Calculations on Mg6SnSiO2 (space group P4/mmm) with SevenNet-l3i5 (machine-learned potential) (remark: without LO-TO splitting) yield a highest Γ-point phonon frequency of 464 1/cm. With vdW-DF, we obtain for TiCo (space group Pm-3m) (uniaxial [111] strain of -3.6%) a mean atomic volume of 13.5 Å³ per atom. With DFT-LDA, we obtain for PdAuIn (space group Imma) (remark: doubtful: it includes the strain energy of another functional's geometry) a formation enthalpy of -0.27 eV/atom. Calculations on Nb4Ta3Mo2 (space group P-3m1) with GGA-PBEsol yield a compression modulus of 210 GPa. With N12, we obtain for full-Heusler HfNi2Sn (space group Fm-3m) a density of states N(E) averaged over approximately E_F ± 0.2 eV of 0.488 states/eV per atom, a mean magnitude of the group velocity on the Fermi surface of 4.086 10⁵ m/s, a modulus of rigidity (Hill average) of 58.05 GPa, a Young's modulus (Voigt–Reuss–Hill average) of 156.0 GPa, an elastic stiffness c11 of 218.1 GPa and an elastic stiffness c12 of 140.5 GPa. With GGA-PBEsol, we obtain for TiRh4Zn2Ge (space group P4/mmm) (ε_biax = +1% in the (001) plane) a density of states N(E) averaged over approximately E_F ± 0.2 eV of 0.325 states/eV per atom, a strain energy of 2.024 meV per atom and an average in-plane stress (tensile positive) of 2.052 GPa. With HISS+SOC, we obtain for Cd3ZnS2Te2 (space group R3m) (-1% biaxial strain in the (0001) plane) a calculated smallest direct gap of 0.912 eV. With AM05, we obtain for strontium iodide (space group P63/mmc) a mean atomic volume of 36.3 Å³ per atom. In the lab, SrI2 (Pbca) shows a volume of 41.18 Å³/atom (diffraction).